Within EV93, KRhSe2 (P-3m1) is found to have an average electron effective mass of 0.41 m_0.

Mg3Hf3NiPd5 (Cmm2) (at 16 GPa) was studied in TPSS, where its DOS within ~0.4 eV of E_F equals 0.651 states/eV per atom.

MgRh2PdB (magnesium rhodium palladium boride) (No. 123) was studied in DFT-PBEsol, where its resistivity–mean free path product in the basal plane equals 9.743 10⁻¹⁶ Ω m², its ρλ figure of merit for c-axis transport equals 12.42 10⁻¹⁶ Ω m², its ν_VRH equals 0.303, its v_L (polycrystal) equals 5.894 km s⁻¹, its v_t (polycrystal) equals 3.135 km s⁻¹ and its Debye temperature Θ_D from the average sound velocity equals 437.3 K.

TlCu3Se2 (thallium copper selenide) (No. 12) was studied in PET-OMat-S (machine-learned potential), where its average volume per atom equals 20.0 Å3/atom.

In experiments on unstrained CuLaO3 (R-3c), the volume is 11.54 Å³/atom (diffraction). rhombohedral perovskite CuLaO3 (-1% biaxial strain in the (10-10) plane) was studied in DFT (LDA), where its average volume per atom equals 11.0 Å3/atom.

Within PET-OMat-S (machine-learned potential), ordered GaP0.5As0.5 (No. 156) (remark: without LO-TO splitting) is found to have an ω_max(Γ) of 355 cm^-1.

Within DFT-HSE06, Pt4Au (C2/m) (remark: doubtful: this method may have relaxed the cell to another structure than the given one) is found to have a DOS within ~0.2 eV of E_F of 0.951 states/eV per atom.

PbSe2 (lead selenide) (No. 140) was studied in DFT (LDA), where its lowest zone-center optical phonon frequency (negative if imaginary) equals -49.72 cm^-1.

Sc2GaN3 (scandium gallium nitride) (No. 164) (+0.5% biaxial strain in the (0001) plane) was studied in DFT-PBEsol, where its theoretical direct gap E_g,dir equals 1.970 eV.

Within DFT-PBEsol, BO4V (No. 141) is found to have a formation energy per atom of -2.30 eV per atom.

Within DFT-HSE06, Ag2HgS3SeSn (No. 8) (-1% uniaxial strain along [010]) is found to have an average volume per atom of 25.6 Å3/atom.

Within SCAN+rVV10, RbTe (rubidium telluride) (No. 55) is found to have an average volume per atom of 38.9 Å3/atom.

Within DFT-HSE06, intermetallic CaCu4In (No. 216) is found to have a lowest zone-center optical phonon frequency (negative if imaginary) of 99.85 cm^-1.

Within BEEF-vdW, CsZnAs (P4/nmm) is found to have a formation energy per atom of -0.40 eV per atom.

Within LDA+SOC, Br2Fr2I3P (No. 8) (remark: doubtful: it includes the strain energy of another functional's geometry) is found to have a formation energy per atom of -1.14 eV per atom.

Within optB88-vdW, fluorite-type PtSn2 (No. 225) (-1.2% biaxial strain in the (110) plane) (remark: without LO-TO splitting) is found to have an ω_max(Γ) of 135 cm^-1.

ordered HgSn0.5Si0.5As2 (No. 82) (+2% biaxial strain in the (001) plane) was studied in DFT-r2SCAN, where its strain along the (001) plane normal equals -2.429 %.

Within DFT-HSE06, intermetallic ZrPd2Zn (No. 194) is found to have a formation energy per atom of -0.78 eV per atom.

LiBaAs (P4/nmm) was studied in DFT-PBEsol, where its c44 equals 18.45 GPa, its ν_VRH equals 0.244, its v_L (polycrystal) equals 3.747 km s⁻¹, its v_t (polycrystal) equals 2.181 km s⁻¹ and its Debye temperature Θ_D from the average sound velocity equals 245.0 K.

ordered Ga0.75Al0.25Sb (No. 25) was studied in BEEF-vdW, where its average volume per atom equals 30.6 Å3/atom.

Sc4InYN6 (scandium indium yttrium nitride) (No. 12) was studied in DSH, where its theoretical band gap equals 2.10 eV.

Within DFT-r2SCAN, AsF5Rb2 (No. 107) is found to have a formation energy per atom of -2.66 eV per atom.

BeSSeTeZn2 (No. 5) was studied in PET-MAD-S 1.6 (machine-learned potential), where its average volume per atom equals 21.5 Å3/atom.

As measured, unstrained BMo (I41/amd) has a volume of 10.23 Å³/atom (diffraction). β-BMo (No. 63) (+1% biaxial strain in the (010) plane) was studied in DFT (LDA), where its average volume per atom equals 10.2 Å3/atom.

Within DFT-PBEsol, Cu2SSiTe3Zn (No. 8) (remark: doubtful: the gap is so narrow that the bands may be inverted) is found to have an average electron effective mass of 0.21 m_0.

When PrCrO3 (Pnma) is measured, the band gap is 3.2 eV (powder, diffuse reflectance). PrCrO3 (praseodymium chromium oxide) (No. 167) was studied in DFT-r2SCAN, where its theoretical band gap equals 0.00 eV.

Within r2SCAN+SOC, ordered Ti5Al0.5Ga0.5 (No. 12) (remark: doubtful: it includes the strain energy of another functional's geometry) is found to have an energy relative to the composition-weighted average of Ti5Al and Ti5Ga in their Cmmm forms of 0.906 meV/atom.

Within DFT-r2SCAN, ordered KSrAs0.5P0.5 (No. 115) (on the lattice of K2Ba2AsP) (remark: without LO-TO splitting) is found to have an ω_max(Γ) of 176 cm^-1.

Within DFT (LDA), Na3CrH6 (sodium chromium hydride) (No. 148) is found to have a net magnetization of 0.30 Bohr magnetons per atom.

Within DFT-PBEsol, ordered K0.5Na0.5AgC2N2 (No. 10) is found to have a mean separation ⟨d⟩ between sodium and its 6 closest neighbors of 2.549 angstrom and a mean separation ⟨d⟩ between potassium and its 6 closest neighbors of 2.778 angstrom.

Within PET-OMat-S (machine-learned potential), Cd4Zn3S7 (cadmium zinc sulfide) (No. 160) is found to have a c44 of 19.38 GPa, a ν_VRH of 0.329, a v_L (polycrystal) of 4.470 km s⁻¹, a v_t (polycrystal) of 2.258 km s⁻¹ and a Debye temperature Θ_D from the average sound velocity of 263.0 K.

Within DFT-PBEsol, TaPtAl (F-43m) is found to have a hole effective mass (harmonic mean over directions) of 0.207 m_0, a modulus of rigidity (Hill average) of 84.25 GPa, a VRH Young's modulus of 220.2 GPa, a c11 of 275.3 GPa and a c12 of 147.1 GPa.